Computed values

r²SCAN and r²SCAN+rVV10 run on AuSbTe (C2/c) finished: static dielectric constant ε0 = 41.4
r²SCAN and PBEsol+U run on CrON (C2/m) finished: static dielectric constant ε0 = 23.1
r2SCAN run on UZnBa2O6 (Fm-3m) (remark: has imaginary modes) finished: static dielectric constant ε0 = 21.5
r2SCAN run on InCa3N3 (Cmcm) finished: static dielectric constant ε0 = 17.5
r²SCAN+U and HSE06 run on Co2SeO3F2 (Pnma) finished: static dielectric constant ε0 = 7.0
r2SCAN run on GeRuS (Pmn21) finished: static dielectric constant ε0 = 28.4
r2SCAN run on monoclinic TaLaO4 (P21/c) finished: static dielectric constant ε0 = 63.2 [experiment: static permittivity 21.2 (monoclinic P21/c, ceramic, 300 K, infrared reflectivity fit)]
r2SCAN run on stannite CdCu2GeS4 finished: static dielectric constant ε0 = 10.8
r2SCAN run on ZrSrTeO6 (P312) finished: static dielectric constant ε0 = 11.2
r2SCAN run on WLi4O5 (P-1) finished: static dielectric constant ε0 = 18.7
r2SCAN run on WTaCa2N5 (Cmc21) finished: static dielectric constant ε0 = 31.7
r²SCAN and r²SCAN+rVV10 run on KLiTe (P4/nmm) finished: static dielectric constant ε0 = 7.6